Calculated properties

Nb6MnTl (space group Pm-3); r2SCAN; density of states within about 0.2 eV of the Fermi level 0.653 states/eV per atom; shear modulus (Hill average) 73.38 GPa; Young's modulus (Hill average) 194.3 GPa; elastic constant C11 347.2 GPa; elastic constant C12 102.6 GPa; elastic constant C44 51.45 GPa
KO (space group P63/mmc); PBEsol+D3(BJ); electron effective mass 1.13 m_e
Co2Ag3Al3 (space group P4/mmm); r2SCAN+rVV10; density of states within about 0.2 eV of the Fermi level 0.361 states/eV per atom; spin polarisation near the Fermi level -17.59 %; largest spin moment on one atom 1.209 μB
Cr8Co (space group I4/mmm), +2.4% uniaxial deformation along [100]; MEAM (force field); energy relative to the unstrained cell 4.240 meV/atom; uniaxial stress, positive in tension 4.597 GPa
KNbSe2 (space group P6_3/mmc); GW (G0W0 from PBEsol); calculated smallest direct gap 1.495 eV
La2Ni3MnSi4 (space group P-4m2), cell parameters taken from La2Ni3MnGe4; PBEsol; bulk modulus 92 GPa
BSe (space group R-3m); r2SCAN+D4; volume 16 Å³/atom
Ti3MoAl8 (space group Cm); r2SCAN; mean distance from the Mo site to its 12 nearest neighbours 2.808 Å
CaMgPH (space group P6_3mc); MACE-MPA-0 (machine-learned potential); bulk modulus 55 GPa
Cu5AgP (space group P4/mmm); MS2; density of states within about 0.2 eV of the Fermi level 0.340 states/eV per atom
In7N3Sb2As2 (space group P1), at p = 2 GPa; PET-MAD-S 1.6 (machine-learned potential); volume 23 Å³/atom
Ba2VO4 (space group I4/mmm); optB88-vdW; volume 15 Å³/atom
ScZr2NbC4 (space group P-1); PET-OMAD-S (machine-learned potential); bulk modulus 216 GPa
PbSnSe2 (space group P4/mmm); r2SCAN; density 7.064 g/cm³; mean distance to the nearest neighbour 3.050 Å; lattice constant a 4.318 Å; lattice constant c 6.101 Å; mean distance from the Se site to its 6 nearest neighbours 3.052 Å
YTaN2O (space group P2_1/c); PBEsol (remark: doubtful); hole mass (harmonic mean over directions) 2.538 m_e
Fe2Co5Ni (space group I4/mmm); EAM (force field); lowest optical phonon at the zone centre (negative if imaginary) 107.8 cm⁻¹
Ca3HfGeO7 (space group I4mm); vdW-DF-cx; electron effective mass 0.53 m_e
Ti5VC6 (space group C2/m); SevenNet-0 (machine-learned potential); shear modulus (Hill average) 145.9 GPa; Young's modulus (Hill average) 374.2 GPa; Poisson's ratio (Hill average) 0.282; longitudinal speed of sound in a polycrystal 9.776 km/s; transverse speed of sound in a polycrystal 5.387 km/s; elastic Debye temperature 830.5 K
BaSiCl6 (space group Fm-3m); PET-MAD-S 1.6 (machine-learned potential); shear modulus (Hill average) 8.52 GPa; Young's modulus (Hill average) 22.99 GPa; elastic constant C11 63.31 GPa; elastic constant C12 6.46 GPa; elastic constant C44 2.61 GPa; Poisson's ratio (Hill average) 0.349
CoFeBi2O8 (space group Cmmm), at 3 GPa; r2SCAN; volume 11 Å³/atom
MgLiCuSiSTe3 (space group P1); PBEsol; formation energy -0.5 eV/atom
TiTa2Mo5 (space group I4/mmm); HSE06; calculated band gap 0.0 eV
Ta2VO6 (space group P4_2/mnm), +2% (001) biaxial strain; EV93 (remark: not the ground state); onset of strong absorption (10 per μm) 1.133 eV; reflectance at 589 nm 13.77 %; refractive index at 589 nm 1.954; extinction coefficient at 589 nm 0.581; refractive index at 193 nm 2.036; extinction coefficient at 193 nm 1.370
Fe6CdSi (space group R-3m), ferromagnetic; PBEsol; magnetic moment 1.5 μB/atom
V3Ni2 (space group C2/c); r2SCAN; formation energy 0.0 eV/atom
Na4SnP2 (space group R-3m); r2SCAN+rVV10; density of states within about 0.2 eV of the Fermi level 0.389 states/eV per atom
Mg4ScAg5 (space group P4/mmm); TM; volume 18 Å³/atom
MgAlInS2Te2 (space group C2), cell parameters taken from CdAlInS2Te2; PBEsol+D3(BJ); calculated band gap 1.5 eV
BaNiCu2 (space group R3m), -1% (0001) biaxial strain; HSE06; calculated band gap 0.0 eV
Ga2AlBN4 (space group Pm); r2SCAN; electron effective mass 0.30 m_e
CaSnS3 (space group Pm-3m), at 12 GPa; PBEsol; density of states within about 0.2 eV of the Fermi level 0.328 states/eV per atom; shear modulus (Hill average) 38.76 GPa; Young's modulus (Hill average) 104.5 GPa; elastic constant C11 234.0 GPa; elastic constant C12 55.66 GPa; elastic constant C44 20.45 GPa
Cu2MnSnS4 (space group Aem2); BEEF-vdW; density of states within about 0.4 eV of the Fermi level 0.282 states/eV per atom; spin polarisation near the Fermi level 8.28 %; largest spin moment on one atom 4.112 μB [measured: Cu2MnSnS4 (I-42m): ordered moment = 4.28 μB (for Mn, at 2 K, by neutron diffraction, on a single crystal)]